Within DFT-r2SCAN, Ba₂RhAgN (P4/mmm) is found to have a bulk modulus of 60 GPa.

Within PET-OMAD-S (machine-learned potential), YCu₄ (I4/mmm) is found to have an energy of formation of -0.10 eV/atom.

Within DFT-PBEsol, a LaGa₃(010) slab (C2/m) (10.6 Å thick film) is found to have a surface energy of 1.09 J/m2.

Within DFT-PBEsol, Au3Al3Se5S (Cm) is found to have a bulk modulus of 70 GPa.

Within OFR2, Co(P) in wurtzite-derived Mg₂PN₃ (12.5% Co doping) (remark: doubtful) is found to have a computed widest gap near the Fermi level of 2.055 eV. When undoped Mg2PN3 (Cmc21) is measured, the optical gap is 5.0 eV (at an unstated temperature, by diffuse reflectance spectroscopy).

ZnMoN₂ (P6₃/mmc) was studied in DFT (LDA) (remark: doubtful: the gap is so narrow that the bands may be inverted), where its mean electron mass equals 0.50 m_e.

Within mBEEF, Zn(Ga) in CuGaSiSe₄ (I-4) (1 of 5 replaced) (remark: doubtful: it includes the strain energy of another functional's geometry) is found to have a substitution energy of 0.66 eV.

Within DFT-PBEsol, Sb(Sn) (site 2 of 5) in Sn₅Ge₈Si (Cm) (1 of 15 replaced) is found to have a substitution energy of 0.48 eV.

a La₅Sn₂Ge(010) slab (Pbam) (19.0 Å thick film) was studied in DFT-PBEsol, where its density of states within about 0.2 eV of the Fermi level equals 1.079 states/eV per atom.

Zr₈N₇ (C2/m) was studied in DFT (LDA), where its density of states within about 0.4 eV of the Fermi level equals 0.329 states/eV per atom.

Within PET-OMat-S (machine-learned potential), La4Co2Sn5 (C2/m) is found to have a volume of 26.2 Å³/atom.

V(Al)× (site 4 of 4) in SrAl₆HfO₁₂ (C2) (supercell of 40 atoms) was studied in DFT-HSE06, where its computed widest gap near the Fermi level equals 2.647 eV, its computed gap between filled and empty levels equals 1.464 eV, its net spin moment of the cell equals 3 μB and its largest spin moment on one atom equals 0.453 μB.

Within DFT-HSE06, a Ba₅Bi₂O₂(010) slab (C2/m) (8.3 Å thick film) is found to have an ionization energy of 2.43 eV.

Within HISS, Y₃Au₄Si₄ (Immm) is found to have a density of states within about 0.4 eV of the Fermi level of 0.257 states/eV per atom.

a NaO(110) slab (Cmce) (6.4 Å thick film) was studied in N12-SX, where its computed smallest direct gap equals 3.131 eV.

a TaNiAl₂(110) slab (P4/mmm) (4.0 Å thick film) was studied in vdW-DF-C09, where its density of states within about 0.2 eV of the Fermi level equals 0.512 states/eV per atom.